formula & space group & case & method & result & experimental value \\
\hline
HfSnO & P3m1, no. 156 & - & rVV10 & unit cell dimension a 3.390 Å; cell parameter along the c axis 6.421 Å; density ρ 8.141 g/cm3; mean distance to the closest neighbouring atom 2.456 Å & - \\
CuPN2 & I-42d & +1.5% uniaxial strain along [110] & DFT (r2SCAN) & unit cell dimension a 4.492 Å; cell parameter along the c axis 7.617 Å; density ρ 5.296 g/cm3; mean distance to the closest neighbouring atom 1.756 Å; shortest P–neighbor distance in the first coordination shell 1.644 Å; d_max from P to its first coordination shell 1.646 Å & unstrained CuPN2 (I-42d): a = 4.503, c = 7.616 Å (powder X-ray diffraction) \\
Ir2Ag5 & C2/m, no. 12 & - & DFT (r2SCAN) & unit cell dimension a 9.423 Å; cell parameter along the b axis 3.949 Å; cell parameter along the c axis 6.241 Å; density ρ 13.27 g/cm3; mean distance to the closest neighbouring atom 2.696 Å; β (conventional cell) 95.48 degrees & - \\
Cd2Zn2S3Se & Cmm2, no. 35 & ε_[010] = +1.2%, uniaxial & DFT (r2SCAN) & unit cell dimension a 7.982 Å; cell parameter along the b axis 8.130 Å; cell parameter along the c axis 5.722 Å; density ρ 4.747 g/cm3; mean distance to the closest neighbouring atom 2.420 Å; shortest Zn–neighbor distance in the first coordination shell 2.362 Å & - \\
MgCdSSe & R3m, no. 160 & - & DFT (r2SCAN) & unit cell dimension a 4.165 Å; cell parameter along the c axis 20.52 Å; density ρ 4.005 g/cm3; mean distance to the closest neighbouring atom 2.529 Å; shortest S–neighbor distance in the first coordination shell 2.499 Å; d_max from S to its first coordination shell 2.549 Å & - \\
FePt2Rh & I-4m2 & at 4 GPa & DFT (r2SCAN) & unit cell dimension a 3.843 Å; cell parameter along the c axis 7.629 Å; density ρ 16.18 g/cm3; mean distance to the closest neighbouring atom 2.707 Å; mean distance between the platinum site and the 12 closest atoms 2.711 Å & - \\
MgHfPtZn & F-43m, no. 216 & external pressure of 15 GPa & DFT (r2SCAN) & unit cell dimension a 6.268 Å; density ρ 12.49 g/cm3; mean distance to the closest neighbouring atom 2.714 Å; shortest Zn–neighbor distance in the first coordination shell 2.714 Å; d_max from Zn to its first coordination shell 2.714 Å; relative change in volume ΔV/V_0 -8.783 % & - \\
ilmenite-type CuVO3 & R-3, no. 148 & - & hybrid DFT (HSE06) & unit cell dimension a 4.939 Å; cell parameter along the c axis 14.49 Å; density ρ 5.289 g/cm3; mean distance to the closest neighbouring atom 1.805 Å & - \\
AlGa4PAs4 & R3m, no. 160 & external pressure of 2 GPa & DFT (r2SCAN) & unit cell dimension a 3.945 Å; cell parameter along the c axis 48.33 Å; density ρ 4.868 g/cm3; mean distance to the closest neighbouring atom 2.404 Å; mean distance between the aluminum site and the 4 closest atoms 2.425 Å & - \\
LaV2Si2C & P4/mmm, no. 123 & - & DFT (r2SCAN) & unit cell dimension a 4.075 Å; cell parameter along the c axis 5.582 Å; density ρ 5.535 g/cm3; mean distance to the closest neighbouring atom 2.327 Å & - \\
GeSi2 & P-3m1, no. 164 & external pressure of 1.5 GPa & DFT (r2SCAN) & unit cell dimension a 3.874 Å; cell parameter along the c axis 9.483 Å; density ρ 3.470 g/cm3; mean distance to the closest neighbouring atom 2.357 Å; shortest Ge–neighbor distance in the first coordination shell 2.378 Å; d_max from Ge to its first coordination shell 2.392 Å & - \\
Sc3InAl2N6 & P-3m1 & - & DFT (r2SCAN) & unit cell dimension a 3.117 Å; cell parameter along the c axis 15.12 Å; density ρ 5.060 g/cm3; mean distance to the closest neighbouring atom 2.173 Å & - \\